Experimentally, KCaF3 (Pnma) has a band gap of 10.86 eV. When cubic potassium calcium trifluoride is calculated with PBE0, the theoretical electronic band gap is 9.1 eV. We ran DFT (r2SCAN) on monoclinic RbCu₂F₇ [#13] and found that its theoretical electronic band gap is 1.6 eV. We ran hybrid DFT (HSE06) on orthorhombic AcCuS₂ [#62] and found that its theoretical electronic band gap is 1.5 eV. We ran hybrid DFT (HSE06) on orthorhombic Li₂HgSI₂ [#36] and found that its theoretical electronic band gap is 4.0 eV. We ran hybrid DFT (HSE06) on orthorhombic ScInTe₃ [#70] and found that its theoretical electronic band gap is 0.8 eV. We ran hybrid DFT (HSE06) on monoclinic PbHgAu₄S₄ [#5] and found that its theoretical electronic band gap is 1.4 eV. We ran hybrid DFT (HSE06) on rhombohedral Lu(OH)₃ (lutetium trihydroxide) [#161] and found that its theoretical electronic band gap is 6.1 eV. We ran hybrid DFT (HSE06) on triclinic IrCl₂F₄ [#2] and found that its theoretical electronic band gap is 2.0 eV. We ran DD-r2SCANH with spin-orbit coupling on cubic Cs₃TaS₄ [#198] and found that its theoretical electronic band gap is 5.1 eV. When orthorhombic RuOF₃ [#36] is calculated with r2SCAN+rVV10, the theoretical electronic band gap is 1.1 eV. When NaLiGeO3 [Cc] is calculated with DFT (PBE), the theoretical electronic band gap is 2.8 eV. In experiments on AgCuS (room-temperature orthorhombic (beta), Cmc21), the band gap is 0.9 eV (optical diffuse reflectance). When hexagonal AgCuS (copper silver sulfide) [#194] is calculated with DFT (r2SCAN), the theoretical electronic band gap is 0.0 eV. Experimentally, HgI (I4/mmm) has a band gap of 2.37 eV (at 300 K, by optical absorption, on a single crystal). We ran hybrid DFT (HSE06) on moschelite (dimercury diiodide) and found that its theoretical electronic band gap is 1.9 eV. We ran r2SCAN+rVV10 on cubic Au₃NbTe₄ [#215] and found that its theoretical electronic band gap is 1.2 eV. We ran r2SCAN+rVV10 on monoclinic CoMnO₃(OH) [#6] and found that its theoretical electronic band gap is 0.9 eV. When monoclinic KSi₃O₅N [#4] is calculated with hybrid DFT (HSE06), the theoretical electronic band gap is 6.6 eV. When Fe2RuP [I-4] is calculated with DFT (r2SCAN), the theoretical electronic band gap is 0.0 eV. We ran r2SCAN+U on CoPd2O4 [Imma] and found that its theoretical electronic band gap is 0.0 eV. We ran hybrid DFT (HSE06) on orthorhombic Na₂HgF₄ [#65] and found that its theoretical electronic band gap is 4.2 eV. When tetragonal PbSO₄ (plumbous sulfate) [#121] is calculated with DD-r2SCANH with spin-orbit coupling, the theoretical electronic band gap is 6.5 eV. When hexagonal AlBS₃ [#169] is calculated with DD-r2SCANH, the theoretical electronic band gap is 3.9 eV. When CsZnF3 [R-3m] is calculated with DFT (PBE), the theoretical electronic band gap is 4.4 eV. When LuSCl [P21/c] is calculated with hybrid DFT (HSE06), the theoretical electronic band gap is 3.7 eV. We ran hybrid DFT (HSE06) on tetragonal Rb₂PtBr₂Cl₃ [#139] and found that its theoretical electronic band gap is 0.0 eV.